DFT results

DD-r2SCANH with spin-orbit coupling predicts that InY3Se6 (#36) has a DD-r2SCANH minimum direct gap minus fundamental gap of 0.22 eV.

HSE06 predicts that PbTi16Ge7O48 (P222) has a formation enthalpy of -2.60 eV/atom.

r2SCAN+rVV10 predicts that a (110)-oriented zinc blende BP surface (#216) has an ionisation energy I at the semilocal level of 5.70 eV and a semilocal electron affinity χ = E_vac − EC of 4.33 eV.

r2SCAN predicts that Ni8Zn3Si13 (F-43m) has a total magnetic moment per atom of 0.00 μB/atom.

r2SCAN predicts that GdZr6MoO16 (C2) has a formation enthalpy of -3.49 eV/atom.

HSE06 gives Al3CuP2Se2 (#115) a mean atomic volume of 21.2 Å^3/atom.

r2SCAN gives Sc4Nb2C5 (P-3m1) a modulus of elasticity in shear of 97 GPa and a modulus of elasticity of 241 GPa.

r2SCAN+rVV10 predicts that a (11-1)-oriented Bi2Cs4O5 surface (#11) has an E_vac − E_VBM of 3.38 eV.

HSE06 predicts that Mo2TbCsO8 (#49) (remark: 4f levels left out) has a theoretical bandgap of 4.98 eV.

RPBE gives the (001) surface of ZrSiSb (P4/nmm) (slab: large) a DFT-RPBE adsorption energy E_ads of H of 0.06 eV, a RPBE adsorption energy of CO of -0.30 eV and a ΔE_H* − ΔE_CO* from RPBE of 0.35 eV.

HSE06 gives Ba4Sr4Ca4H5F19 (P-42m) a mean atomic volume of 16.6 Å^3/atom.

r2SCAN predicts that CuKO2 (#63) has a mean atomic volume of 17.3 Å^3/atom. Experiment gives it a volume of 17.33 Å³/atom (diffraction).

r2SCAN+rVV10 gives Cu4Bi2Sb2O4S5 (#139) a total magnetic moment per atom of 0.00 μB/atom.

r2SCAN gives Hf7NaSi7Te7 (#15) a mean atomic volume of 24.9 Å^3/atom.

r2SCAN predicts that Ga2Fe2YB (#123) has a maximum magnetic moment on an individual atom of 2.04 μ_B, a saturation magnetization of 0.00 T, a Fermi-level spin polarization magnitude of 0.00 % and a magnetic energy difference ΔE = E_other − EFM (lowest-energy other order) of -59 meV per magnetic atom.

r2SCAN predicts that the (20-21) surface of Mo2N (P63/mmc) (remark: perhaps lowered by a distortion) has a surface energy per unit area of 2.73 J/m².